Simulation summary

PBEsol run on CdHfO3 (Pnma) finished: average volume per atom = 12.3 Å3/atom
r2SCAN run on (100)-oriented Ca2Mg5Y surface (I4/mmm), 5.3-Å-thick slab finished: surface energy = 0.74 J/m2
r2SCAN+D3(BJ) run on Cu8P (I4/mmm), (100) surface, 15.1 Å film finished: mean density of states in a window of roughly ±0.2 eV centred on E_F = 0.332 states/eV per atom
HSE06 run on (110)-oriented Ba8ZnGa2 surface (C2/m), 5.5-Å-thick slab finished: electron work function = 2.22 eV
r2SCAN run on (11-20)-oriented SmTlSe2 surface (R-3m), 4.2-Å-thick slab finished: net spin moment = 1.25 μ_B/atom
r2SCAN run on NbZn2Ga (P4/mmm), neutral Nb vacancy, 32-atom cell finished: mean density of states in a window of roughly ±0.4 eV centred on E_F = 0.211 states/eV per atom
r2SCAN run on (11-20)-oriented MnFe2Ni surface (R-3m), 3.6-Å-thick slab finished: net spin moment = 2.72 μ_B/atom
MACE-MPA-0 (machine-learned potential) run on Sc5Rh2Au (Fmmm), neutral Sc-on-Rh antisite, 32-site supercell, all Δμ = 0 relative to the elemental phases finished: formation enthalpy = 3.13 eV
r2SCAN run on AuAl (Pnma), (100) surface, 15.5 Å film finished: average nearest-neighbor distance = 2.565 Å, geometric slab thickness excluding atomic radii = 14.12 Å, minimum distance between any two atoms = 2.503 Å
BEEF-vdW run on GdSeO3Cl (Pnma), (010) surface, 7.0 Å film (remark: doubtful: it includes the strain energy of another functional's geometry) finished: surface energy = 0.37 J/m2
GAM run on (11-20)-oriented LaZnSi surface (P-6m2), 10.4-Å-thick slab (remark: doubtful: it includes the strain energy of another functional's geometry) finished: surface energy = 1.09 J/m2
optB88-vdW run on Cs2Cu3SnF12 (R-3m) (remark: not the ground state; doubtful: the moment doesn't fit the electron count, so bands are partly filled on this k-mesh) finished: maximum atom-resolved spin moment = 0.143 Bohr magnetons; vs measured: Cs2Cu3SnF12 (monoclinic low-temperature phase, P21/c): ordered moment = 0.52 μB (for Cu, 10 K, neutron powder diffraction)